[LDA] tetragonal ordered Ga0.5Al0.5N [P4/mmm], -3% strain along the [001] axis, no transverse cell relaxation (remark: without LO-TO splitting): highest zone-center phonon = 765 cm-1
[LDA] alpha-Ti [P63/mmc] (remark: without LO-TO splitting): highest zone-center phonon = 211 cm-1
[PBEsol] trigonal CsAu3S2 [P-3m1] (remark: without LO-TO splitting): highest zone-center phonon = 341 cm-1
[PBEsol] zinc-blende CdSe (remark: without LO-TO splitting): highest zone-center phonon = 168 cm-1 [experiment: zone-centre TO phonon 169 cm⁻¹ (zincblende, 300 K)]
[PBEsol] trigonal NiAl2 [P-3m1] (remark: without LO-TO splitting): highest zone-center phonon = 361 cm-1
[LDA] LiPdAl2 [Fm-3m] (remark: without LO-TO splitting): highest zone-center phonon = 437 cm-1
[PET-OMAD-S (machine-learned potential)] cubic Laves phase SrPd2 [Fd-3m] (remark: without LO-TO splitting): highest zone-center phonon = 219 cm-1
[PBEsol] Ga3P2Sb [P3m1] (remark: without LO-TO splitting): highest zone-center phonon = 356 cm-1 [experiment: Ga3P2Sb (alloy, F-43m): highest zone-centre phonon 335 cm⁻¹ (film, Raman scattering)]